First-principles data

When Ti5MoCo4 (space group P4/mmm) is calculated with r²SCAN, the lowest optical-branch frequency at the BZ center (negative for an imaginary mode) is 60.95 cm^-1. We ran GGA-PBEsol on cubic Ni3ZrB (space group Pm-3m, #221) and found that its lowest optical-branch frequency at the BZ center (negative for an imaginary mode) is -109.9 cm^-1. We ran PET-MAD-S 1.6+D3(BJ) (machine-learned potential) on monoclinic ordered Al0.25Ga0.75Te0.25Se0.5S0.25 (space group Pm, #6) and found that its V/N is 25.5 Å³ per atom. When alpha-carbon monoxide (1 GPa) is calculated with vdW-DF3-opt2 (remark: without LO-TO splitting), the highest phonon wavenumber at q = 0 (without LO–TO splitting) is 2118 cm^-1. In experiments on CO (P213) at ambient pressure, the highest zone-centre phonon is 2139 cm⁻¹ (Raman scattering). We ran r²SCAN on BaPdGeSi2 (space group I4mm) and found that its V/N is 20.6 Å³ per atom. We ran r²SCAN on rhombohedral AuSr2P (space group R3m, #160) (remark: doubtful) and found that its hole effective mass (harmonic mean over directions) is 1.642 m_0. When tetragonal tungsten digermanide (space group I4/mmm, #139) (uniaxially strained by +0.75% along [100]) is calculated with GGA-PBEsol (remark: without LO-TO splitting), the highest phonon wavenumber at q = 0 (without LO–TO splitting) is 269 cm^-1. We ran r2SCAN+D3(BJ)-ATM on tetragonal Zn3BeO4 (space group I-42m, #121) and found that its calculated minimum direct energy gap is 2.154 eV. We ran HSE on Mg2Cd2HgTe5 (space group R3m) and found that its calculated band-gap energy is 1.29 eV. We ran SG4 on monoclinic Be2MgSeS2 (space group Cc, #9) (uniaxially strained by -2.4% along [001]) and found that its energy relative to the unstrained structure is 2.979 meV atom⁻¹ and its uniaxial stress (tension positive) is -2.217 GPa. When Bi4Sb2S3 (space group P-3m1) is calculated with DFT-LDA, the lowest optical-branch frequency at the BZ center (negative for an imaginary mode) is 20.94 cm^-1. When tetragonal Ga2TiMg (space group P4/mmm, #123) is calculated with PET-MAD-S 1.6 (machine-learned potential), the ΔEf is -0.34 eV atom⁻¹. When NbWV2Si4 (space group Pmm2) is calculated with PET-MAD-S 1.6 (machine-learned potential) (remark: doubtful: it relaxed to a cell whose proportions differ from the given one's by over 8%), the bulk modulus B0 is 178 GPa. We ran r²SCAN on RbGaGeCl6 (space group P312) and found that its orientationally averaged electronic relative permittivity εr,∞ is 2.984 and its orientationally averaged refractive index in the long-wavelength limit is 1.727. We ran HSE on monoclinic Lu3YSb2Se2 (space group Cm, #8) (fixed YLu3Sb2Te2 cell) and found that its D(E) averaged from about 0.2 eV below to about 0.2 eV above EF is 0.388 states/eV per atom. We ran r²SCAN on tetragonal SnIn2Hf (space group I-4m2, #119) and found that its ΔEf is -0.11 eV atom⁻¹. We ran PET-OMat-S (machine-learned potential) on TiCoCuSn (space group F-43m) and found that its V/N is 14.5 Å³ per atom. We ran r²SCAN on tetragonal ditantalum silicide (space group I4/mcm, #140) ((110)-plane biaxial strain: +2.4%, cell clamped out of plane) and found that its average nearest-neighbor distance ⟨dNN⟩ is 2.640 Å, its minimum first-shell distance around Ta is 2.652 Å and its maximum distance from Ta to its first-shell neighbors is 3.339 Å. When tetragonal InHfSc2C (space group P4/mmm, #123) (uniaxially strained by +1.5% along [110]) is calculated with MACE-MPA-0 (machine-learned potential), the V/N is 18.7 Å³ per atom. We ran r²SCAN on cubic ordered Ge2.5Si0.5N4 (space group F-43m, #216) (biaxially strained by -0.75% in the (111) plane) and found that its V/N is 9.5 Å³ per atom. We ran r²SCAN on tetragonal Al4Rh3Ru (space group P4/mmm, #123) and found that its ΔEf is -1.09 eV atom⁻¹. When triclinic In2YCsI4Br2 (space group P1, #1) (uniaxially strained by +2% along [001]) is calculated with GGA-PBEsol (remark: without LO-TO splitting), the highest phonon wavenumber at q = 0 (without LO–TO splitting) is 176 cm^-1. We ran r²SCAN on tetragonal IrTa (space group I41/amd, #141) and found that its resistivity ρ at 300 K is 27.1 micro-ohm cm. When In4PAs3 (space group P-4m2) is calculated with r²SCAN, the unit cell dimension a is 4.286 Å, the lattice constant c is 12.10 Å, the density is 5.343 g/cm³ and the average nearest-neighbor distance ⟨dNN⟩ is 2.616 Å.